Computed values

alpha-quartz SiO2 (P3221) was studied in DFT-r2SCAN, where its V/N equals 13 A^3/atom. Experimentally, it has a volume of 12.58 Å³/atom (diffraction). Within vdW-DF-cx, the (100) surface of perovskite BaZrS3 (Pnma) (14.2 Å film) (remark: doubtful: it includes the strain energy of another functional's geometry) is found to have a surface energy of 0.7 J/m². Cs2Se3 (Cmc21) was studied in revPBE, where its hole conductivity effective mass (directional harmonic mean) equals 2.776 m_e. Within r2SCAN+rVV10, the neutral Se vacancy (V_Se) (site 3 of 3) in monoclinic ordered W0.25Mo0.75Se0.75S0.75Te0.5 (Pm) (24-atom supercell, elemental reference states) (remark: doubtful: it includes the strain energy of another functional's geometry) is found to have a defect formation enthalpy ΔH_f of 3.1 eV. Within DFT-PBE, tetragonal Ga2PN (P-4m2) (remark: doubtful: it includes the strain energy of another functional's geometry) is found to have a ΔH_mix relative to GaP (F-43m) and GaN (F-43m) of 216.5 meV atom⁻¹. Cd substituting for Al (site 2 of 3) in Ga5Al3Se8 (P3m1) (1 in 12) was studied in PBE+D3(BJ) (remark: doubtful: the moment doesn't fit the electron count, so bands are partly filled on this k-mesh), where its net μ_spin per cell equals 0.556 μB and its highest spin moment of any atom equals 0.030 μB. The neutral Si vacancy (V_Si) (site 2 of 2) in tetragonal ordered Ge0.5Si2.5N4 (I-4) (28-atom supercell) was studied in DFT-PBE (remark: doubtful), where its highest spin moment of any atom equals 0.480 μB. Within DFT-PBE, the neutral Mg vacancy (V_Mg) in trigonal ordered Mg0.5Zn0.5O (P3m1) (-1% biaxial strain in the (0001) plane, 36-atom supercell) is found to have a computed largest E_g near the Fermi energy of 1.840 eV and a computed E_gap (HOMO-LUMO) of 0.000 eV. When Mg0.5Zn0.5O (alloy, P63mc) is measured, the band gap is 4.5 eV (film). Within DFT-PBE, tetragonal In3AsP2 (P4mm) is found to have a V/N of 23 A^3/atom. A 2D form of ordered PtS0.5SeTe0.5 was studied in PBE+D3(BJ) (remark: doubtful), where its electron affinity equals 4.8 eV. monoclinic ordered Ge0.25Sn0.5Si0.25O2 (P2/m) was studied in DFT-PBEsol, where its V/N equals 10 A^3/atom. Within DFT-PBEsol, a (110) surface slab of LaAu (with a thickness of about 10 Å) is found to have an electronic DOS in a window of about ±0.2 eV centered on the Fermi energy of 0.915 states/eV per atom.